| formula | symmetry | case | theory | remark | result | experimental value |
|---|---|---|---|---|---|---|
| EuCdGeS4 | Ama2 | - | vdW-DF-cx | in its own antiferromagnetic order | net spin moment 0.0 μB/atom | - |
| MgBa3Sb2O9 | P6_3/mmc | - | r²SCAN+D3 | - | volume per atom 14 Å^3/atom | volume 14.21 Å³/atom (diffraction) |
| VCuRb2S4 | Fddd | - | r²SCAN+D3 | - | formation energy per atom -1.2 eV per atom | - |
| cadmium chromium selenide spinel | - | r²SCAN-relaxed geometry | HISS | - | calculated electronic band gap 1.6 eV | band gap 1.16 eV (20 K) |